{"formula": "alpha-iron disilicide", "case": "(100) facet", "observed": "FeSi2 (Cmce): work function = 4.7 eV (film, ultraviolet photoelectron spectroscopy)", "xc": "r2SCAN", "workfunction [eV]": 4.46}
{"formula": "Ba5Sn3", "sg": "I4/mcm", "case": "(103) surface", "xc": "r2SCAN", "surface energy [J/m²]": 0.54}